DFT results

Compound, Space group, System, measured, Theory, Remark, Volume [Å³ per atom]
manganese tin oxide (MnSnO₃), "R3c, #161", -, MnSnO3 (R-3): volume = 12.02 Å³/atom (diffraction), rigid-ion Morse (force field), -, 11.8
TaNbRu5Co, Immm, +1.5% uniaxial strain along [100], -, GGA-PBE, -, 14.5
scacchite (MnCl2), R-3m, -, -, rev-vdW-DF2, not the ground state, 22.4
scheelite HfGeO₄, -, -0.5% uniaxial strain along [100], unstrained HfGeO4 (I41/a): volume = 10.34 Å³/atom (diffraction), GGA-PBE, -, 10.5
NiAl2, P-3m1, -, -, GGA-PBEsol, -, 13.5
HfZrO4, Pc, +2% biaxial strain in the (100) plane, -, MACE-MPA-0 (machine-learned potential), -, 12.3
InBi intermetallic, "R3̄m, #166", -, InBi (P4/nmm): volume = 29.88 Å³/atom (diffraction), PET-OMat-S (machine-learned potential), -, 30.5
ordered Ge₀.₅Si₀.₅P, "Cm, #8", +3% biaxial strain in the (010) plane, -, PET-OMat-S (machine-learned potential), -, 17.9
Nb₄Zr₂C₃N₃, "P3m1, #156", -1.2% biaxial strain in the (10-10) plane, -, GGA-PBE, -, 11.2
HfMn₆Sn₆ intermetallic, "P6/mmm, #191", -, -, PET-OMat-S (machine-learned potential), -, 17.5
ordered Ge₁.₅Si₁.₅N₄, "Pm, #6", -, -, GGA-PBE, -, 11.8
silver copper sulfide (AgCuS), "Cmcm, #63", +1.5% biaxial strain in the (001) plane, unstrained AgCuS (Cmcm): volume = 18.00 Å³/atom (diffraction), GGA-PBEsol, doubtful: it relaxed to a cell whose proportions differ from the given one's by over 8%, 17.0
Ti₄CN₃, "Cmmm, #65", -0.5% biaxial strain in the (100) plane, -, GGA-PBEsol, -, 9.4
GaP, P4/mmm, -, GaP (F-43m): volume = 20.24 Å³/atom (diffraction), GGA-PBE, -, 16.6
Ca3Sr, Pm-3m, -, -, SCAN, -, 45.6
NbRuMo₂ intermetallic, "Fm3̄m, #225", -, -, GGA-PBEsol, -, 15.3
MnFe₆Pt₂Pd intermetallic, "P4mm, #99", -, -, SevenNet-l3i5 (machine-learned potential), doubtful: it relaxed to a cell whose proportions differ from the given one's by over 8%, 12.8
indium chloride (InCl), "Cmcm, #63", -1.2% uniaxial strain along [010], unstrained InCl (P213): volume = 29.56 Å³/atom (diffraction), PET-OMAD-S (machine-learned potential), -, 27.5
C₂Si, "Imm2, #44", -, -, GGA-PBEsol, -, 8.8
copper indium iodide (CuInI₄), "P3̄m1, #164", +2.4% biaxial strain in the (0001) plane, -, PBE+D3(BJ), -, 32.3
Ni2PdIn3, Cmmm, at 3 GPa, -, GGA-PBEsol, -, 17.4
Fe₂CoPd intermetallic, "P4/mmm, #123", -0.5% biaxial strain in the (001) plane, -, EAM (force field), -, 12.4
tin oxide (SnO₂), "P6₃mc, #186", -, SnO2 (P42/mnm): volume = 11.92 Å³/atom (diffraction), PBE+D3(BJ), -, 13.3
ScGe₂SbTe₅, "P3m1, #156", -, -, rev-vdW-DF2, -, 29.2